DFT results

Q: What does r2SCAN give for LiThO2 (R-3m)?
A: The atomic volume is 13.8 Å³ per atom.

Q: What does r2SCAN+rVV10 give for FrBO2 (Pnma)?
A: The atomic volume is 18.8 Å³ per atom.

Task: estimate the HSE06 result for melilite CoSr2Si2O7.
Answer: atomic volume 13.9 Å³ per atom

Task: estimate the PBEsol result for YCoGa (Pnma).
Answer: atomic volume 17.1 Å³ per atom

Task: estimate the r2SCAN result for Fe2CoTlTe3 (P21/m, monoclinic).
Answer: atomic volume 23.6 Å³ per atom

Q: What does HSE06 give for U6ZnSr5Ba12O36 (P-1, triclinic) (without spin polarization)?
A: The atomic volume is 16.9 Å³ per atom.

Task: estimate the PBEsol result for V20PTe15 (Pm, monoclinic).
Answer: atomic volume 19.2 Å³ per atom

Task: estimate the r2SCAN+U result for cubic perovskite FeSrO3.
Answer: atomic volume 11.4 Å³ per atom

Task: estimate the r2SCAN+rVV10 result for Sc2CCl2 (R-3m, rhombohedral).
Answer: atomic volume 18.0 Å³ per atom

Q: What does r2SCAN give for CsBaIr4As4 (P4/mmm)?
A: The atomic volume is 22.8 Å³ per atom.

Task: estimate the r2SCAN result for AuNi3N (Cmcm, orthorhombic).
Answer: atomic volume 11.5 Å³ per atom

Task: estimate the HSE06 result for MnP-type WP (Pnma).
Answer: atomic volume 14.3 Å³ per atom
Experimentally, it has a volume of 14.39 Å³/atom (diffraction).